First-principles data

| Crystal | Space group | Case | Theory | Remark | Result | experimental value |
|---|---|---|---|---|---|---|
| orthorhombic AlAsS | Pbam, #55 | - | HSE06 hybrid DFT | - | calculated E_g^dir 2.34 eV | - |
| tetragonal CuScTiSe₂S₂ | P4₁22, #91 | - | r2SCAN meta-GGA | - | volume 20.3 Å3/atom | - |
| trigonal BaCu₂SnS₄ | P3₁21, #152 | - | DD-r2SCANH with spin-orbit coupling | - | calculated electronic band gap 1.59 eV | band gap = 1.88 eV (UV-vis diffuse reflectance) |
| triclinic Ca₂As₂O₇ | P1̄, #2 | - | r2SCAN meta-GGA | - | rigidity modulus 47 GPa; Young's modulus E 120 GPa | - |
| tetragonal KLaCu₄O₈ | I4̄m2, #119 | - | HSE06 hybrid DFT | - | volume 14.7 Å3/atom | - |
| orthorhombic Mg₂₂SnTe₂₄ | Pmm2, #25 | Agᵢ | r2SCAN meta-GGA | may include the filling of a band | single-atom silver binding energy in the host 0.27 eV | - |
| ZnInS2Cl | P-4 | - | HSE06 hybrid DFT | - | calculated E_g^dir 2.77 eV; calculated band gap in the presence of spin-orbit coupling 2.74 eV; density ρ 3.66 g/cc; energy above the lowest-energy combination of other phases 20 meV/atom | - |
| B8O | R3m | - | r2SCAN meta-GGA | - | density ρ 2.55 g/cc; energy above the lowest-energy combination of other phases 26 meV/atom; atomisation energy per atom 6.38 eV/atom | - |
| triclinic Mg₂Sn₃O₈ | P1̄, #2 | - | r2SCAN meta-GGA | - | rigidity modulus 72 GPa; Young's modulus E 184 GPa | - |
| CeTe2I2 | C2/m | (001) surface | r2SCAN+rVV10 | - | γ_surf 0.11 J/m^2 | - |
| Ba3B14 | P4/mmm | - | r2SCAN+rVV10 | - | density ρ 4.34 g/cc; energy above the lowest-energy combination of other phases 24 meV/atom; atomisation energy per atom 6.05 eV/atom; density of states at the Fermi level 0.05 per eV per atom | - |
| tetragonal AgIn₂AlSb₂Te₂ | P4̄m2, #115 | V_{In}[0] | r2SCAN+rVV10 | - | change in net spin moment caused by a single vacancy 0.00 Bohr magnetons | - |
| tetragonal LiAl₅Te₄ | I4̄, #82 | V_{Li}[0] | r2SCAN+rVV10 | - | change in net spin moment caused by a single vacancy 0.00 Bohr magnetons | - |
| tetragonal MnTcO₅ | I4̄, #82 | - | r2SCAN meta-GGA | - | volume 13.0 Å3/atom | - |
| monoclinic AgC₂O₂ | P2₁/c, #14 | - | r2SCAN+rVV10 | - | density ρ 4.61 g/cc; energy above the lowest-energy combination of other phases 432 meV/atom; atomisation energy per atom 5.26 eV/atom | - |
| monoclinic Pb₃TiO₅ | P2₁, #4 | - | r2SCAN meta-GGA | - | rigidity modulus 22 GPa; Young's modulus E 52 GPa | - |